Computed values

TPSS predicts that MoPtSe2Te2 [No. 6] (remark: doubtful: it includes the strain energy of another functional's geometry) has an E_f of -0.16 eV/atom. PBE predicts that HfNbO8Zr2 [No. 82] (under uniaxial strain of -2% in the [001] direction) has a strain energy per atom of 3.957 meV per atom and a uniaxial stress (tension positive) of -5.249 GPa. PBE predicts that cotunnite-type SrH2 [Pnma] has a static dielectric constant ε0 of 10.8. LDA gives Ag a cell volume per atom of 16.0 Å^3/atom. Experimentally, Ag (Fm-3m) has a volume of 17.05 Å³/atom (293 K, diffraction). PBE gives LaO6Sc2Y [No. 123] an electron effective mass m* of 0.61 m_e. PBE gives CdLa2S4 [No. 227] a computed band gap of 1.14 eV. When CdLa2S4 (Th3P4 type, I-43d) is measured, the band gap is 2.6 eV. PBEsol predicts that MoN2Ti [No. 187] ((0001) biaxial strain, ε = +2%) has a cell volume per atom of 10.0 Å^3/atom. optB88-vdW gives cubic O2Zr [No. 225] a Hill-averaged Poisson ratio of 0.303, a longitudinal sound speed in the polycrystalline material of 8.024 km/s, a vt (polycrystal) of 4.267 km/s and a Debye temperature ΘD from the average sound velocity of 634.9 K. In the lab, O2Zr (Fm-3m) shows a Poisson's ratio of 0.31 (cubic, 298 K). In the lab, O2Zr (phase not stated) shows a longitudinal speed of sound of 7020 m/s (ceramic, sample density 5.70 g/cm3) and a transverse speed of sound of 3660 m/s (ceramic, sample density 5.70 g/cm3). PBEsol predicts that ordered RbCaAs0.5Sb0.5 [No. 99] has a cell volume per atom of 37.0 Å^3/atom. LDA gives 1T-NiTe2 [P-3m1] (+1.5% biaxial strain in the (10-10) plane) (remark: without LO-TO splitting) a highest Γ-point phonon frequency of 225 1/cm. r2SCAN predicts that FeMnO3 [No. 161] (under 6 GPa pressure) (remark: doubtful) has an average DOS within approximately ±0.2 eV of the Fermi level of 0.763 states/eV per atom and a spin polarisation in the vicinity of the Fermi level of -29.39 %. PBEsol gives CoFeNi2 [No. 160] a magnetic moment per atom of 1.42 μ_B/atom. MACE-MPA-0 (machine-learned potential) predicts that MgZnO2 [Cm] (at 12 GPa) has a wavenumber of the lowest-lying optical phonon at the Brillouin zone centre (negative if imaginary) of 102.6 1/cm. GFN1-xTB (tight binding) predicts that ordered Sn0.25Si1.75GeC [No. 156] (under 20 GPa pressure) (remark: doubtful: the cells may differ in a second way, such as a distortion that only some of them made, so their differences needn't come from the stated change) has an average DOS within approximately ±0.4 eV of the Fermi level of 0.231 states/eV per atom. revTPSS gives Ni3Sn2Sb2 [C2/m] an average DOS within approximately ±0.2 eV of the Fermi level of 0.421 states/eV per atom. r²SCAN+rVV10 predicts that B5GaN3P3 [No. 38] has a computed band gap of 0.00 eV.